Simulation summary

Task: estimate the r2SCAN result for CaNaSbTe3 in Imm2.
Answer: energy of formation -0.96 eV per atom

Task: estimate the r2SCAN+rVV10, for one domain at 0 K result for Sr2I3Br in P21.
Answer: size of the longitudinal piezoelectric coefficient d along c 0.0 pC/N

Q: What does HSE06+D3 give for AsInTe2 in R-3m?
A: The net moment is 0.00 μB per atom.

Task: estimate the r2SCAN with independent particles and HSE06's gap, at 589 nm result for F6Na3Tl in R3 (gap: HSE06, wavelength: 589, thickness: 500).
Answer: refractive index at 589 nm, if that lies below the direct gap 1.46 and birefringence at 589 nm, if that lies below the direct gap 0.007

Task: estimate the r2SCAN result for NiSi2P3 in Cc.
Answer: volume 17.2 Å³ per atom

Q: What does r2SCAN give for CaMgZr2N4 in R-3m?
A: The electronic permittivity by r2SCAN is 8.11.

Task: estimate the r2SCAN result for Ca5I12Na2 in C2/m.
Answer: volume 41.3 Å³ per atom

Task: estimate the r2SCAN result for ZrNiP8 in P-31c.
Answer: width of the hyperbolic range of photon energy 0.00 eV, chroma C* 5, lightness L* 71, redness a* -5, yellowness b* -2 and share of sunlight that a flat surface absorbs 46 %

Task: estimate the HSE06 result for double perovskite AgCs2F6In in Fm-3m.
Answer: calculated band gap 4.30 eV

Q: What does r2SCAN+rVV10 give for Br4KNbSe in C2?
A: The depth of the polar well is 56.7 meV per atom and the barrier to reversing the polarisation is 56.7 meV per atom.

Task: estimate the r2SCAN+rVV10 result for KBr3 in C2/c.
Answer: density 3.34 g/cm³, energy above competing phases 29 meV/atom and cohesive energy 2.35 eV/atom

Task: estimate the r2SCAN+rVV10 result for K5Ti3O6F5 in P21.
Answer: calculated band gap 1.92 eV

Task: estimate the r2SCAN result for BaZn2 in P6/mmm.
Answer: density 5.26 g/cm³, energy above competing phases 30 meV/atom, cohesive energy 1.86 eV/atom and states at Fermi level 0.69 per eV per atom

Q: What does r2SCAN+rVV10 give for α-NaFeO2-type BiKSe2?
A: The volume is 30.0 Å³ per atom.
Measurements on it find a volume of 30.22 Å³/atom (298 K, diffraction).

Task: estimate the r2SCAN result for AlInO6Te in P312.
Answer: mean electron mass 0.30 electron masses

Q: What does r2SCAN give for La2NiPd5 in P4/mmm?
A: The net moment is 0.00 μB per atom.

Task: estimate the HSE06 result for AgBr2Na in P4/mmm.
Answer: calculated band gap 2.37 eV

Q: What does r2SCAN+rVV10 give for Ca2SnO4 in Pbam?
A: The net moment is 0.00 μB per atom.

Task: estimate the r2SCAN result for AgLaSn in P63mc.
Answer: energy of formation -0.72 eV per atom

Q: What does r2SCAN, of the electrons alone, at long wavelengths give for Bi2Se3 in Cm?
A: The birefringence is 1.663 and the refractive index is 4.509.

Task: estimate the phonons alone in r2SCAN, at 300 K result for La2NO in R-3m.
Answer: mean free path of electrons at 300 K in r2SCAN 7.8 nm

Task: estimate the r2SCAN+rVV10 result for Li3NaPt2 in P-6m2.
Answer: volume 14.6 Å³ per atom

Q: What does r2SCAN+rVV10 give for AgBr6InRb2 in Fm-3m?
A: The volume is 32.3 Å³ per atom.

Q: What does r2SCAN give for KN3 in C2/m?
A: The calculated least direct gap is 4.47 eV.

Task: estimate the a model fitted to full electron-phonon transport (PBEsol, on bands fitted to HSE06's, with spin-orbit coupling) result for AlLiMg2Te4 in I-4 (carriers: holes).
Answer: best power factor with holes, as a mean over directions, by a model fitted to full matrix elements 7.2 μW/(cm K²)

Q: What does r2SCAN give for Ga3Ti in I4/mmm?
A: The density is 6.95 g/cm³, the energy above competing phases is 5 meV/atom, the cohesive energy is 3.69 eV/atom and the states at Fermi level is 0.27 per eV per atom.

Q: What does r2SCAN+rVV10 give for MnSbSe2Cl in C2/m?
A: The density-of-states mass of the electrons is 0.47 mₑ, the electron mass in the lightest direction is 0.18 mₑ, the electron mass in the heaviest direction is 0.94 mₑ, the electrons' distance to the next band at their edge is 0.66 eV, the density-of-states mass of the holes is 1.87 mₑ and the hole mass in the lightest direction is 0.42 mₑ.

Task: estimate the r2SCAN result for F3Y in P-3m1.
Answer: energy of formation -4.42 eV per atom
In experiments on F3Y (F3Y type, Pnma), the formation enthalpy is -1720 kJ/mol.

Q: What does r2SCAN give for AlF6Sc in R-3?
A: The net moment is 0.00 μB per atom.

Q: What does r2SCAN+rVV10 give for PbSeO4 in P21/c?
A: The volume is 14.8 Å³ per atom.
As measured, PbSeO4 (P21/c) has a volume of 14.95 Å³/atom (diffraction).

Task: estimate the r2SCAN result for antiperovskite NTi3Tl.
Answer: net moment 0.00 μB per atom

Task: estimate the r2SCAN result for BaMg4P in Cmcm.
Answer: density 3.00 g/cm³, energy above competing phases 123 meV/atom, cohesive energy 2.44 eV/atom and states at Fermi level 0.48 per eV per atom